Computed values

Task: estimate the r2SCAN+D3(BJ)-ATM result for phosphorus incorporated on the silicon sublattice (next to 4 Mo, 5 Si and 1 W) in WMo2Si6 [C222] (1-in-24 replacement).
Answer: calculated gap between filled and empty levels 0.000 eV

Task: estimate the PBEsol result for TiBiScRuO6 [R3].
Answer: density 6.905 g/cm³, mean distance to the nearest neighbour 1.996 Å, lattice constant a 5.230 Å, lattice constant c 15.19 Å, mean distance from Sc to its 6 nearest neighbours 2.102 Å and mean distance from Ru to its 6 nearest neighbours 2.125 Å

Task: estimate the r2SCAN+D3(BJ) result for HfSn2S5Se [Cm] (remark: doubtful).
Answer: hole mass (harmonic mean over directions) 0.739 m_e

Task: estimate the PBEsol result for a neutral silicon-on-germanium antisite in ordered IrSi0.25Ge0.75 [R3] (32-atom supercell).
Answer: density of states within about 0.4 eV of the Fermi level 0.202 states/eV per atom

Q: What does PBEsol give for ordered Mg0.75Zn0.25S [Pm-3m]?
A: The shear modulus (Hill average) is 54.15 GPa, the Young's modulus (Hill average) is 133.5 GPa, the elastic constant C11 is 156.1 GPa, the elastic constant C12 is 46.98 GPa and the elastic constant C44 is 53.89 GPa.

Q: What does PBE give for a (1 0 0)-oriented surface of Si3CGe2 [Imm2] (5.4 Å thick film) (remark: doubtful: it includes the strain energy of another functional's geometry)?
A: The surface energy is 1.1 J/m².

Q: What does LDA give for a neutral zinc-site vacancy in ordered Mg0.5Zn0.5O [R-3m] (32-atom supercell)?
A: The net spin moment of the cell is 2 μB and the largest spin moment on one atom is 0.277 μB.

Task: estimate the SevenNet-0 (machine-learned potential) result for MgCd4HgSe4S2 [Cm].
Answer: transverse speed of sound in a polycrystal 1.662 km/s and elastic Debye temperature 182.7 K

Q: What does r²SCAN give for bismuth incorporated on the tellurium sublattice (site 2 of 3) in ordered MoSe0.5Te1.5 [P3m1] (16.7% Bi doping) (remark: doubtful)?
A: The net spin moment of the cell is 0.164 μB and the largest spin moment on one atom is 0.124 μB.

Q: What does PBE give for a (10-11)-oriented surface of corundum-type In2S3 (8.2 Å thick film)?
A: The mean distance to the nearest neighbour is 2.571 Å, the distance between the film's outermost nuclei is 6.000 Å and the shortest distance between two atoms is 2.543 Å.

Q: What does r²SCAN give for a (0 0 1)-oriented surface of CuZr2 [I4/mmm] (5.5 Å thick film)?
A: The mean distance to the nearest neighbour is 2.758 Å, the distance between the film's outermost nuclei is 3.121 Å and the shortest distance between two atoms is 2.758 Å.

Task: estimate the LDA result for a (0 0 1)-oriented surface of GaSb [Pa-3] (7.5 Å thick film).
Answer: electron affinity 4.1 eV
When GaSb (zincblende, F-43m) is measured, the electron affinity is 4.03 eV (298 K).

Q: What does PBEsol give for a (1 1 0)-oriented surface of YAuPb [F-43m] (11.9 Å thick film)?
A: The mean distance to the nearest neighbour is 2.882 Å, the distance between the film's outermost nuclei is 10.19 Å and the shortest distance between two atoms is 2.794 Å.

Task: estimate the PET-OMAD-S (machine-learned potential) result for CaAl2PbSi [P3m1] (remark: without LO-TO splitting).
Answer: top optical phonon 321 cm⁻¹

Q: What does PBEsol give for a (1 1 0)-oriented surface of YScInN3 [I4mm] (9.4 Å thick film)?
A: The calculated band gap is 0.9 eV.

Q: What does LDA give for a neutral Al vacancy (site 3 of 6) in GaAl6PAs6 [Imm2] (28-atom cell, from the pure elements) (remark: doubtful: it includes the strain energy of another functional's geometry)?
A: The defect formation energy is 4.2 eV.

Q: What does PBEsol give for a (1 0 0)-oriented surface of Ru3Pt [Imm2] (8.1 Å thick film)?
A: The density of states within about 0.2 eV of the Fermi level is 1.488 states/eV per atom.

Q: What does PBE0 give for phosphorus incorporated on the tellurium sublattice (site 1 of 2) in ε-GaTe [P-6m2] (1-in-16 replacement) (remark: doubtful)?
A: The calculated widest gap near the Fermi level is 0.586 eV, the net spin moment of the cell is 0.500 μB and the largest spin moment on one atom is 0.083 μB.
Measurements on undoped GaTe (C2/m) find a band gap of 1.65 eV (micro-photoluminescence).

Task: estimate the PBEsol result for a (10-10)-oriented surface of Co2NiSi6 [P-3m1] (9.8 Å thick film).
Answer: surface energy 2.1 J/m²

Q: What does PBEsol give for Ir substituting for Pt in L12 Pt3Zn [Pm-3m] (1 in 24)?
A: The lattice constant a is 3.873 Å, the mean distance from the doped site to its 12 nearest neighbours is 2.726 Å and the change in volume per atom is -0.168 %.

Q: What does PBE+D3(BJ) give for a (11-20)-oriented surface of ordered In0.8Ga0.2Sb [R3m] (4.6 Å thick film)?
A: The electron affinity is 3.8 eV.

Task: estimate the PBEsol result for SnO2 [P3221].
Answer: volume 16 Å³ per atom
When SnO2 (P42/mnm) is measured, the volume is 11.92 Å³/atom (diffraction).

Task: estimate the vdW-DF-C09 result for a sheet of ZrMo3Se3Te5 [Pm] (1 layer) (remark: doubtful: it includes the strain energy of another functional's geometry).
Answer: energy of formation -0.4 eV per atom

Task: estimate the revPBE+SOC result for a (1 0 0)-oriented surface of Al3Sn [I4/mmm] (4.3 Å thick film) (remark: doubtful: it includes the strain energy of another functional's geometry).
Answer: surface energy 0.4 J/m²

Task: estimate the MACE-MPA-0 (machine-learned potential) result for a neutral oxygen-site vacancy (next to 2 Hf and 1 Zr) in ordered Hf0.5Zr0.25Ti0.25O2 [Pm] (24-atom simulation cell, with respect to the elemental phases).
Answer: defect formation energy 5.1 eV

Q: What does LDA give for In4N3BrCl2 [Cm] (remark: doubtful: it includes the strain energy of another functional's geometry)?
A: The energy of formation is -0.3 eV per atom.

Q: What does PBEsol give for a (11-20)-oriented surface of ScInAlN3 [P3m1] (6.2 Å thick film)?
A: The ionization potential is 4.5 eV.

Q: What does PBEsol give for a neutral Bi-on-Sb antisite (site 3 of 3) in BiSb3Te6 [Cm] (30-atom cell)?
A: The mean outward shift of the defect site's first shell of neighbours is 0.051 Å and the largest shift of a host atom is 0.069 Å.

Q: What does LDA give for a (0 1 0)-oriented surface of ordered Hf0.5Zr0.5O2 [Pc] (15.0 Å thick film)?
A: The calculated band gap is 3.5 eV.

Task: estimate the r²SCAN result for a (11-20)-oriented surface of HgSiN2 [P3m1] (6.3 Å thick film) (remark: doubtful: the cells may differ in a second way, such as a distortion that only some of them made, so their differences needn't come from the stated change).
Answer: electron affinity 3.7 eV

Task: estimate the MACE-MPA-0+D3(BJ) (machine-learned potential) result for Sn3ZnO4 [I4mm].
Answer: energy of formation -1.4 eV per atom

Task: estimate the PBE result for the (11-20) surface of GaAlNAs [R3m] (7.2 Å film).
Answer: calculated smallest direct gap 0.428 eV